DFT results

formula	symmetry	system	measured	functional	volume per atom [Å^3/atom]
In2Al2N3As	Cm	uniaxial [010] strain of -2.4%	-	PET-OMAD-S (machine-learned potential)	15.2
PdNi3Ge2Si2	Pm	-	-	MACE-MPA-0 (machine-learned potential)	13.5
HfTiO4 (hafnium titanate)	Pc	ε_biax = -1.5% in the (010) plane	-	PET-OMat-S (machine-learned potential)	10.8
Sn3N4	I-43d	-	-	GGA-PBEsol	14.6
InN (indium mononitride)	P-6m2	-	InN (P63mc): volume 15.39 Å³/atom (diffraction)	TPSS	13.3
TlBiS2 (thallium bismuth disulfide)	R-3m	uniaxial [11-20] strain of -3.6%	unstrained TlBiS2 (R-3m): volume 26.59 Å³/atom (295 K, diffraction)	PET-OMat-S (machine-learned potential)	27.3
beta-caesium chloride	-	-	volume 43.24 Å³/atom (diffraction)	GGA-PBEsol	40.9
LaY2GaO6	P3m1	-	-	MACE-MPA-0 (machine-learned potential)	13.7
Ni3Zn3In2	Pmm2	-	-	GGA-PBE	14.9
Pb5STe4	I4/mmm	uniaxial [100] strain of +1.5%	-	GGA-PBE	34.0
Al4As3Sb	R3m	at 8 gigapascals	-	GGA-PBE	22.7
BaSrIn2O5	Cc	uniaxial [100] strain of +1.5%	-	r²SCAN	16.4
LaPdGa3	I-4m2	-	-	LDA	18.6
AgCu2Sb	F-43m	at 4 gigapascals	-	PET-MAD-S 1.6 (machine-learned potential)	16.0
HfTiN2	P4/nmm	-	-	MACE-MPA-0 (machine-learned potential)	10.8
PtZnSi	P-62m	at 3 GPa	-	GGA-PBEsol	14.4
C15 TaV2	Fd-3m	-	volume 15.29 Å³/atom (diffraction)	GGA-PBEsol	14.6
MoC (molybdenum monocarbide)	P3m1	ε_biax = +3% in the (0001) plane	-	PET-OMat-S (machine-learned potential)	12.3
La2Ag3Cu3Al4	Amm2	uniaxial [010] strain of -1.6%	-	GGA-PBE	18.8
NiZrNb2O8	P2	-	-	PBE+U	12.0
Ta2NbWMo2	Cmm2	-	-	GGA-PBEsol	16.4
Co (cobalt metal)	Fm-3m	-	volume 11.17 Å³/atom (diffraction)	GGA-PBE	11.0
TiMoN2	P3m1	-	-	PET-OMat-S (machine-learned potential)	12.1
stumpflite (PtSb)	-	-	volume 20.10 Å³/atom (diffraction)	RPBE	21.8
Sc2InAl3N6	Amm2	ε_biax = -1% in the (001) plane	-	GGA-PBE	10.3
Cs2HgTiF6	Fm-3m	at 3 gigapascals	-	GGA-PBEsol	19.6
ZnSeO3	Pbca	+1.5% uniaxial strain along [100]	unstrained ZnSeO3 (Pbca): volume 13.40 Å³/atom (diffraction)	PET-OMat-S (machine-learned potential)	14.5
AuSn	Pm-3m	-	AuSn (P63/mmc): volume 22.35 Å³/atom (diffraction)	GGA-PBE	22.7
Pb2ZrRuO6	C2/m	-	-	GGA-PBE	13.5
CdZn4S4Se	R3m	ε_biax = +1.5% in the (0001) plane	-	Stillinger-Weber (force field)	21.8
HfSiC2	P3m1	-	-	SCAN	13.0
Mg2SnGeO4	Cm	uniaxial [100] strain of -2%	-	rev-vdW-DF2	12.9